First-principles data

## LaAu2Ge2 (I4/mmm)
r2SCAN+rVV10 results
volume per atom: 21 Å³/atom

## zinc-blende AlAs (F-43m)
SCAN results
remark: without LO-TO splitting
maximum zone-center phonon frequency (no LO-TO splitting): 361 1/cm
measured: highest zone-centre phonon 363 cm⁻¹ (zinc blende, Raman)

## D024 ZrPd3 (P63/mmc, No. 194)
rVV10 results
volume per atom: 17 Å³/atom
measured: volume 15.74 Å³/atom (diffraction)

## B1 NaF
vdW-DF2 results
effective isotropic shear modulus μ: 32.9 GPa
isotropic modulus of elasticity E: 80.9 GPa
isotropic Poisson ratio ν: 0.231
elastic stiffness constant C11: 106 GPa
elastic stiffness constant C12: 22.1 GPa
elastic stiffness constant C13: 22.1 GPa
measured: shear modulus 31.3 GPa (298 K, Hill average of single-crystal elastic constants, ultrasonic), Young's modulus 77 GPa (cubic, polycrystal, 293 K), Poisson's ratio 0.24 (cubic, 293 K, polycrystal average from single-crystal data), C11 96.3 GPa (300 K), C12 22.9 GPa (4.2 K)

## SrSn2Se4 (Fdd2, No. 43)
SCAN results
remark: it relaxed far from the starting structure
length of lattice vector a: 21.232 Å
lattice parameter b: 21.249 Å
c-axis lattice parameter: 15.223 Å
measured: a = 21.892, b = 21.893, c = 13.547 Å (293 K, diffraction, on the paper's own axes)

## orthorhombic PdGe
DFT-PBE results
volume per atom: 17 Å³/atom
measured: volume 15.75 Å³/atom (diffraction)

## filled skutterudite CeRu4P12
DFT-PBE results
volume per atom: 16 Å³/atom

## CdCl2-type MnCl2
BEEF-vdW results
Mn spin magnetic moment ms: 4.44 μ_B

## Ba2SmInSe5 (Cmc21, No. 36)
rev-vdW-DF2 results
formation energy: -1.7 eV atom⁻¹

## CsCeCdSe3 (Cmcm)
DFT (r2SCAN) results
volume per atom: 34 Å³/atom
measured: volume 32.91 Å³/atom (153 K, diffraction)

## rock salt RbF (Fm-3m, No. 225), single point on the r2SCAN geometry
r2SCAN with independent particles and HSE06's gap, where absorption reaches 1 per μm results
remark: by direct transitions alone, 0.15 eV above the indirect gap
calculated optical gap: 7.79 eV
measured: band gap 10.3 eV (NaCl structure)

## LaIn3 (Pm-3m)
MS2 results
length of lattice vector a: 4.718 Å
measured: a = 4.739 Å

## LiCrGe2O6 pyroxene
r2SCAN0 results
effective isotropic shear modulus μ: 69.4 GPa
isotropic modulus of elasticity E: 173 GPa
isotropic Poisson ratio ν: 0.249
elastic stiffness constant C11: 218 GPa
elastic stiffness constant C12: 90.1 GPa
elastic stiffness constant C13: 71.2 GPa

## stibnite Sb2S3 (Pnma, No. 62), geometry optimized at the r²SCAN+rVV10 level
G0W0 and the Wannier-Mott model, for the lowest exciton, which may be dark or indirect results
remark: estimated for the indirect exciton, with the direct one at 2.01 eV, and with the binding by the Wannier–Mott model
calculated optical gap: 1.88 eV
measured: band gap 1.7 eV (orthorhombic, 300 K)

## α-WB (I41/amd)
r2SCAN+rVV10 results
volume per atom: 10 Å³/atom
measured: volume 10.27 Å³/atom (diffraction)

## skutterudite CoSb3
vdW-DF3-opt2 results
elastic stiffness constant C33: 190 GPa
elastic stiffness constant C44: 50.7 GPa
elastic stiffness constant C66: 50.7 GPa

## Sn2P2S6 (Pc, No. 7)
r2SCAN0 results
remark: it relaxed far from the starting structure
formation energy: -0.4 eV atom⁻¹

## Mn3O4 (I41/amd, No. 141)
optB88-vdW results
bulk elastic modulus: 130 GPa
measured: bulk modulus 137.4 GPa

## defect chalcopyrite HgIn2Te4 (I-4)
r2SCANh results
calculated band gap: 1.4 eV
measured: band gap 0.86 eV (defect chalcopyrite, 298 K, structure assignment uncertain)

## α-CsCl (Pm-3m)
rVV10 results
effective isotropic shear modulus μ: 12.2 GPa
isotropic modulus of elasticity E: 30.8 GPa
isotropic Poisson ratio ν: 0.265
elastic stiffness constant C11: 40.5 GPa
elastic stiffness constant C12: 12.5 GPa
elastic stiffness constant C13: 12.5 GPa
measured: shear modulus 10.1 GPa, Young's modulus 25 GPa (cubic, 293 K, polycrystal average from single-crystal data), Poisson's ratio 0.266 (298 K, adiabatic, Hill average of single-crystal elastic constants, ultrasonic), C11 36.44 GPa (single crystal, 298 K), C12 9.2 GPa (cesium chloride)

## Ba3NiSb2O9 (P63mc)
DFT-PBEsol results
remark: in its own antiferromagnetic order
magnetic moment per atom: 0.0 Bohr magnetons per atom

## LiTi2O4 spinel
optB86b-vdW results
length of lattice vector a: 8.386 Å
measured: a = 8.391 Å (diffraction)

## UO2 (Fm-3m, No. 225)
vdW-DF2 results
remark: in its own antiferromagnetic order
magnetic moment per atom: 0.0 Bohr magnetons per atom

## CsSCN (Pnma, No. 62)
AM05 results
volume per atom: 28 Å³/atom
measured: volume 26.31 Å³/atom (diffraction)

## NdScO3 (Pnma, No. 62)
HSE06+D3 results
elastic stiffness constant C33: 308 GPa
elastic stiffness constant C44: 95.1 GPa
elastic stiffness constant C66: 114 GPa

## BiCu3S3 (P212121)
DFT-PBEsol results
remark: it relaxed far from the starting structure
highest zone-centre mode frequency (LO/TO splitting included): 355 1/cm

## InF3 (R-3c, No. 167)
DFT (r2SCAN) results
formation energy: -2.8 eV atom⁻¹
measured: formation enthalpy -1189 kJ/mol

## Ag2GeS3 (Cmc21, No. 36)
DFT-PBEsol results
volume per atom: 22 Å³/atom
measured: volume 22.06 Å³/atom (diffraction)

## Ni4B3 (Pnma, No. 62)
DFT (r2SCAN) results
length of lattice vector a: 11.851 Å
lattice parameter b: 2.984 Å
c-axis lattice parameter: 6.519 Å
measured: a = 11.954, b = 2.982, c = 6.568 Å (diffraction, on the paper's own axes)

## Cs2Hg3S4 (Ibam, No. 72)
revPBE results
length of lattice vector a: 6.561 Å
lattice parameter b: 12.432 Å
c-axis lattice parameter: 14.986 Å
measured: a = 6.278, b = 11.601, c = 14.431 Å (293 K, diffraction, on the paper's own axes)

## Ca4GdO(BO3)3 (Cm, No. 8)
revPBE results
bulk elastic modulus: 88 GPa

## ferberite (FeWO4) (P2/c)
r2SCAN+rVV10 results
remark: in its own antiferromagnetic order
magnetic moment per atom: 0.0 Bohr magnetons per atom